Simulation summary

Calculations on GeSiTe3 (space group P21/c, No. 14) with r2SCAN+rVV10 yield a calculated band gap of 0.32 eV.
With r2SCAN+rVV10, we obtain for Ag16Sn7RuTe8S16 (space group P1, No. 1) a calculated band gap of 0.50 eV.
Calculations on AgPtO2 (space group P2/m) with DFT-HSE06 yield a calculated band gap of 1.78 eV.
With DFT-HSE06, we obtain for LiPr2(CN2)2F3 (space group C2/c, No. 15) (remark: 4f levels left out) a calculated band gap of 4.96 eV.
With G0W0 with spin-orbit coupling, we obtain for Zn3TeS2 (space group Cmc21) a calculated band gap of 3.09 eV.
Calculations on ordered Hf0.875Ti0.125O2 (space group Fm-3m, No. 225) with r2SCAN0 yield a calculated band gap of 4.53 eV.
Calculations on La4Al6O15 (space group C2/c, No. 15) with DFT-HSE06 yield a calculated band gap of 6.11 eV.
With DFT-r2SCAN, we obtain for Li3SrP2 (space group C2/m, No. 12) a calculated band gap of 0.57 eV.
Calculations on Cu2GaBS4 (space group I-4, No. 82) with TASK yield a calculated band gap of 2.59 eV.
Calculations on FeSbO4 (space group Cmmm, No. 65) with r2SCAN+U yield a calculated band gap of 2.33 eV.
With an optimally tuned hybrid, we obtain for Ca4Al2Si2O11 (space group C2, No. 5) a calculated band gap of 8.01 eV.
With vdW-DF3-opt2, we obtain for MgBe2Te3 (space group Cc, No. 9) a calculated band gap of 2.02 eV.
Calculations on AlHF2 (space group C2/c, No. 15) with DFT-HSE06 yield a calculated band gap of 7.56 eV.
Calculations on Hf2Zr2N3 (space group C2/m, No. 12) with r2SCAN+rVV10 yield a calculated band gap of 0.00 eV.
With DFT-HSE06, we obtain for Ho2MgO4 (space group Fd-3m, No. 227) (remark: 4f levels left out) a calculated band gap of 5.44 eV.
With DFT-HSE06, we obtain for Mg7Mn(O2)8 (space group R-3) a calculated band gap of 4.34 eV.
With DFT-HSE06, we obtain for CsYCdSe3 (space group Cmcm) a calculated band gap of 3.14 eV. Experimentally, it has an optical gap of 2.54 eV (for light along the 11.1 Å axis, at an unstated temperature, by optical absorption, on a single crystal).
With DFT-r2SCAN, we obtain for Na2Ga2GeS6 (space group Fdd2, No. 43) a calculated band gap of 3.23 eV. Measurements on it find a band gap of 3.29 eV (orthorhombic).
With DFT-HSE06, we obtain for Y2GeSe4 (space group Fd-3m, No. 227) a calculated band gap of 1.60 eV.
With DFT-r2SCAN, we obtain for Cu3Ni4GeV16O48 (space group C2, No. 5) a calculated band gap of 0.00 eV.
Calculations on MnMo17N36 (space group Cm, No. 8) with DFT-HSE06 yield a calculated band gap of 0.30 eV.
With DFT-HSE06, we obtain for CsAlO2 (space group Fd-3m, No. 227) a calculated band gap of 6.14 eV.
Calculations on Ga4Al4SnSb6Te (space group F-43m, No. 216) (no spin) with r2SCAN+rVV10 yield a calculated band gap of 0.29 eV.
With DFT-r2SCAN, we obtain for Ti35W (space group P-6m2) a calculated band gap of 0.00 eV.